DFT results

| compound | symmetry | measured | theory | remark | result |
|---|---|---|---|---|---|
| La2AgAu3 | #44 | - | r2SCAN | - | width of hyperbolic range 0.00 eV; mean interband ε2 from 800 to 2500 nm 34 |
| Yb4YO(BO3)3 | #8 | - | r2SCAN | - | nearest neighbours (B–O) 1.37 Å; nearest neighbours (Y–O) 2.24 Å; nearest neighbours (Yb–O) 2.32 Å |
| Ba5In6 | P-6m2 | - | r2SCAN | metallic, and in good metals electrons carry most of the heat | bulk over shear modulus 1.93; longitudinal sound speed 2.85 km/s; transverse sound speed 1.58 km/s; mean sound speed 1.76 km/s; Debye temperature 157 K; minimum lattice thermal conductivity 0.30 W/(m K) |
| hexagonal YGaO3 | #185 | - | r2SCAN | - | electron mass (in the ab plane) 0.39 m_e; electron mass (along c) 0.46 m_e |
| Cs2LaGdO4 | #164 | - | r2SCAN | - | volume 20.1 Å³ per atom |
| Ba2Mg12Pt7 | #174 | - | r2SCAN | - | energy of formation -0.74 eV per atom |
| MgHgSi2As4 | #82 | - | r2SCAN | - | shear modulus 33.5 GPa; Young's modulus 86.2 GPa; Poisson ratio 0.29; density 5.09 g/cm³; hydrostatic bulk modulus 67.0 GPa; universal anisotropy index 0.72 |
| C11H11BrN2O2 | #4 | - | r2SCAN+rVV10 | - | electrons per atom (filled shells, C 2p) 2.7; band centre from the valence band top (filled shells, C 2p) -4.59 eV; electrons per atom (filled shells, H 1s) 0.7; band centre from the valence band top (filled shells, H 1s) -5.60 eV; electrons per atom (filled shells, O 2p) 4.7; band centre from the valence band top (filled shells, O 2p) -2.75 eV |
| gamma-Ni31Si12 | - | - | r2SCAN | - | interband ε2 (3 eV) 9.3; interband ε2 (5 eV) 8.6 |
| Ag(BF4)2 | #12 | - | r2SCAN+rVV10 | - | mean Bader basin volume (Ag) 15.3 Å³; mean Bader basin volume (B) 1.0 Å³; mean Bader basin volume (F) 13.4 Å³ |
| FeNb2O6 | #136 | FeNb2O6 (Pbcn): volume 11.43 Å³/atom (diffraction) | r2SCAN+U | - | volume 11.6 Å³ per atom |
| Rb2RuO4 | #62 | - | r2SCAN | elastically unstable | elastic constant (C44) -1.6 GPa; elastic constant (C55) 14.1 GPa; elastic constant (C66) 11.0 GPa |